Simulation summary

Ge₂SiC(100) surface in Pmn2₁, no. 31, 7.7 Å film by DFT-PBEsol → D(E) averaged from about 0.2 eV below to about 0.2 eV above EF 0.284 states/eV per atom
In₃Al₃Sb₂P₂As₂ in Cm, no. 8 by MACE-MPA-0+D3(BJ) (machine-learned potential) → B0 67 GPa
MgAl₂O₄ in R3m, no. 160, N on the O site (NO) (site 2 of 4), 1 in 16 by DFT (LDA) (remark: doubtful: it includes the strain energy of another functional's geometry) → ΔE_sub 6.24 eV
ordered GeS₀.₅Se₀.₅ in P2₁/m, no. 11 by DFT-HSE06 → calculated band gap 1.46 eV; vs lab value: GeS0.5Se0.5 (alloy, Pnma): band gap 1.28 eV (optical absorption)
ordered Sc₀.₅In₀.₅N in R3̄m, no. 166, Al on the Sc site (AlSc), 1 in 7 by DFT-PBE → lattice constant a 3.262 Å, lattice constant c 15.74 Å, ⟨d⟩ from the doped site to its 6 NNs 2.162 Å, relative change in volume per atom -1.601 %
Nb, (110) thin film, about 12 Å thick, with Fe for the outermost Nb by DFT-PBE → electron work function 4.03 eV
ordered Sc₀.₆Al₀.₄N in R3̄m, no. 166, Ge on the Al site (GeAl), 1 in 8 by DFT-PBE → lattice constant a 3.077 Å, lattice constant c 37.83 Å, ⟨d⟩ from the doped site to its 6 NNs 2.103 Å, relative change in volume per atom 0.273 %
ilmenite LiNbO₃ by vdW-DF2 → cell volume per atom 12.0 Å^3/atom; vs lab value: volume 11.26 Å³/atom (diffraction)